magnesium antimonate (MgSb2O6) (space group P42/mnm, no. 136), +1.5% biaxial strain in the (001) plane; PET-OMat-S+D3(BJ) (machine-learned potential); mean atomic volume: 11.7 Å³ per atom [observed: unstrained MgSb2O6 (P42/mnm): volume = 10.97 Å³/atom (diffraction)]
SnSiO4 (space group Cmmm), -4.5% biaxial strain in the (100) plane, other dimensions held; MACE-MPA-0 (machine-learned potential); lowest optical phonon frequency at Γ (imaginary shown as negative): 76.60 cm^-1
rutile-type CaBr2 (space group P42/mnm), -1% uniaxial strain along [110]; rSCAN; hole effective mass (harmonic mean over directions): 1.577 m_0
scandium orthoaluminate (ScAlO3) (space group R3, no. 146); MACE-MPA-0 (machine-learned potential); mean atomic volume: 10.3 Å³ per atom [observed: ScAlO3 (Pnma): volume = 9.30 Å³/atom (293 K, diffraction)]
ordered Ga0.375Al0.625As (space group P3m1, no. 156), -1.2% biaxial strain in the (11-20) plane; DFT-r2SCAN; ε⊥ (normal to the (11-20) plane): 0.747 %
La2O3 (space group P-3m1), on the lattice of Gd2O3; DFT-PBE; bulk modulus B0: 197 GPa [observed: La2O3 (P-3m1): bulk modulus = 113 GPa (powder, high-pressure equation of state)]
CrRuCl6 (space group R3); DFT (LDA); net magnetic moment μ: 0.25 Bohr magnetons per atom
wurtzite aluminium antimonide; PET-OMat-S (machine-learned potential); mean atomic volume: 30.2 Å³ per atom [observed: AlSb (F-43m): volume = 28.86 Å³/atom (diffraction)]
Ge3S2Se (space group P-3m1, no. 164); DFT-PBE; elastic tensor component C44: 61.63 GPa; Voigt-Reuss-Hill Poisson ratio ν_VRH: 0.197; longitudinal wave speed cL in a polycrystal: 5.096 km/s; polycrystalline shear wave velocity: 3.132 km/s; Debye temperature ΘD from the average sound velocity: 372.1 K
pyrochlore bismuth tin oxide, -1% uniaxial strain along [001]; MACE-MPA-0 (machine-learned potential); mean atomic volume: 13.9 Å³ per atom
GaAlNAs (space group R3m); DFT-PBE; near-Fermi-level density of states (DOS, window half-width ≈ 0.2 eV): 0.143 states/eV per atom; average vF: 3.987 10⁵ m/s
ordered NiGe0.5Si0.5 (space group P21, no. 4), +2.4% biaxial strain in the (001) plane, other dimensions held; DFT-PBEsol; mean distance to the closest neighbouring atom: 2.388 Å; minimum distance from Si to its nearest neighbors: 2.356 Å; longest Si–X distance (X = first-shell neighbor): 2.939 Å
In4Au (space group Ccce, no. 68); DFT (LDA); near-Fermi-level density of states (DOS, window half-width ≈ 0.2 eV): 0.365 states/eV per atom
germanium(II) telluride (GeTe) (space group P63mc, no. 186); r²SCAN+rVV10; density ρ: 4.961 g/cc; mean distance to the closest neighbouring atom: 2.779 Å; cell parameter a: 5.032 Å; lattice constant c: 6.113 Å; shortest interatomic distance involving Ge: 2.779 Å [observed: GeTe (R3m): density = 6.2 g/cm³]
NbVLi2O6 (space group Fm-3m, no. 225); DFT-PBEsol; ΔHf: -2.35 eV/atom
HAlO2 (space group Pnma), on the lattice of HGaO2; DFT-PBEsol; hole effective mass (harmonic mean over directions): 3.396 m_0